DFT results

With r2SCAN+rVV10, we obtain for In₁₆MnGeAs₆Se₃₆ in P1 a volume per atom of 26.9 Å³ per atom.
With r2SCAN+rVV10, we obtain for CuHf₂Ge₃Te in P4/nmm a volume per atom of 18.8 Å³ per atom.
With DFT-r2SCAN, we obtain for NbSb₂ in C2/m a volume per atom of 22.9 Å³ per atom. Experiment gives NbSb2 (C2/m) a volume of 22.35 Å³/atom (diffraction).
Calculations on Hf₂Sr₃BaO₇S in Cmmm with DFT-r2SCAN yield a volume per atom of 16.7 Å³ per atom.
Calculations on Ca2BiMnO6 in Cmc21 with DFT-HSE06 yield a volume per atom of 14.7 Å³ per atom.
Calculations on GaZn₂PN₄ in P2₁ with DFT-r2SCAN yield a volume per atom of 10.7 Å³ per atom.
Calculations on Ca4SnS5 in C2/m with DFT-r2SCAN yield a volume per atom of 23.6 Å³ per atom.
With DFT-r2SCAN, we obtain for Zr₄Mg₃N₇ in C2/m a volume per atom of 11.5 Å³ per atom.